Experimentally, unstrained RbF (Fm-3m) has a volume of 22.43 Å³/atom (diffraction). Within DFT-PBE, RbF [Fm-3m] (-1% uniaxial strain along [110]) is found to have a volume of 22.9 Å³/atom.
Cd2PCl [R-3m] (lattice fixed to that of Cd2AsCl) was studied in DFT-PBE, where its mean distance to the nearest neighbour equals 2.822 Å and its mean distance from the P site to its 6 nearest neighbours equals 2.718 Å.
Cs2AuMnCl6 [P-3m1] (at 2 GPa) was studied in DFT-PBE, where its density of states within about 0.2 eV of the Fermi level equals 0.436 states/eV per atom, its spin polarisation near the Fermi level equals 76.06 % and its largest spin moment on one atom equals 3.992 μB.
Within DFT-PBEsol, Fe14CoNi [Cmmm] is found to have a formation energy of 0.01 eV/atom.
Within HSEsol, a freestanding sheet of germanium carbide is found to have an ionization energy of 5.36 eV.
In experiments on unstrained Rh (Fm-3m), the volume is 13.75 Å³/atom (diffraction). Within DFT-PBE, hcp Rh [P63/mmc] (+0.8% uniaxial strain along [11-20]) is found to have a volume of 14.1 Å³/atom.
Within PBE+SOC, MoIr [R-3m] ((0001)-plane biaxial strain: +4.5%) is found to have a density of states within about 0.2 eV of the Fermi level of 0.891 states/eV per atom and a mean Fermi velocity of 5.494 10⁵ m/s.
Within DFT-PBE, GaAl2N3 [P3m1] is found to have a volume of 11.0 Å³/atom.
Within DFT-PBEsol, NaCl-type aluminum phosphide is found to have a density of states within about 0.2 eV of the Fermi level of 0.336 states/eV per atom, a mean Fermi velocity of 6.566 10⁵ m/s, a shear modulus (Hill average) of 49.40 GPa, a Young's modulus (Hill average) of 128.7 GPa, an elastic constant C11 of 204.6 GPa and an elastic constant C12 of 60.62 GPa.
Within PBE+rVV10L, delta-MoN [P63mc] (-2% biaxial strain in the (0001) plane) is found to have a density of states within about 0.4 eV of the Fermi level of 0.429 states/eV per atom.
Within PBE+U, NaNiAsO4 [R-3] is found to have a formation energy of -1.76 eV/atom.
Within MEAM (force field), Mn2FeCo [P4/mmm] is found to have a bulk modulus of 166 GPa.
SnCSi2S8 [P3m1] was studied in DFT-PBEsol, where its volume equals 41.5 Å³/atom.
Within rSCAN, MoAg [Cmmm] (+2% strain along [001], no Poisson relaxation) is found to have a calculated band gap of 0.00 eV.
HfZr2O6 [I4/mmm] (at p = 1.5 GPa) was studied in HSE06@PBE, where its calculated smallest direct gap equals 5.509 eV.
BaSnNb2O6 [P4/mmm] (-1% biaxial strain in the (001) plane) was studied in DFT-PBEsol (remark: doubtful), where its energy relative to the unstrained cell equals 3.703 meV/atom.
Within PET-OMAD-S (machine-learned potential), ScGa2Al3N6 [P3m1] is found to have a formation energy of -1.20 eV/atom.
Within MACE-MPA-0+D3(BJ) (machine-learned potential), aluminum oxychloride [Pmmn] (+2% strain along [100], no Poisson relaxation) is found to have a lowest optical phonon at the zone centre (negative if imaginary) of 110.8 cm⁻¹.
Within DFT-PBE, ordered AlAs0.5Sb0.5 [R3m] (remark: without LO-TO splitting) is found to have a highest zone-center phonon frequency of 346 cm-1.
Within LDA (VWN), GaAl2P3 [I-4m2] (remark: doubtful) is found to have a mean electron effective mass of 0.33 m_e.
Within DFT-PBEsol, Ir3Co5 [Fmm2] (-3.6% (100) biaxial strain, out-of-plane dimension fixed) (remark: doubtful) is found to have an energy relative to the unstrained cell of 70.61 meV/atom.
RbSnBr3 [Pm-3m] (+1% biaxial strain in the (111) plane) was studied in DFT-r2SCAN, where its calculated band gap equals 0.61 eV.
PtPbCSn [P3m1] was studied in DFT-PBEsol, where its calculated band gap equals 0.00 eV.
lanthanum lutetium oxide [P3m1] ((0001)-plane biaxial strain: -2%) was studied in DFT-PBEsol (remark: without LO-TO splitting), where its highest zone-center phonon frequency equals 514 cm-1.
Al2PAs [R3m] was studied in HSE06@PBE, where its calculated smallest direct gap equals 3.007 eV.
Within r²SCAN+rVV10, CdI2-type hafnium diselenide is found to have a formation energy of -1.56 eV/atom.
Ga4Al2P5Sb [Cm] (+1.6% (010) biaxial strain, out-of-plane dimension fixed) was studied in HSE06@PBE, where its calculated smallest direct gap equals 1.199 eV.
A freestanding sheet of GeSc2Se2Te2 was studied in DFT-r2SCAN (remark: doubtful), where its electron affinity equals 4.78 eV.
Na2PdI6 [I4/mmm] was studied in DFT-r2SCAN, where its volume equals 37.2 Å³/atom.
NbSiC2 [P-4m2] was studied in DFT-PBEsol, where its density of states within about 0.2 eV of the Fermi level equals 0.626 states/eV per atom and its mean Fermi velocity equals 3.584 10⁵ m/s.
Within DFT-PBEsol, MnFe6Pt2Pd [P4mm] is found to have a formation energy of -0.04 eV/atom.
Experimentally, GeS (alpha-SnS type, Pnma) has a bulk modulus of 40.7 GPa. Within DFT-PBEsol, rock-salt germanium monosulfide [Fm-3m] is found to have a bulk modulus of 73 GPa.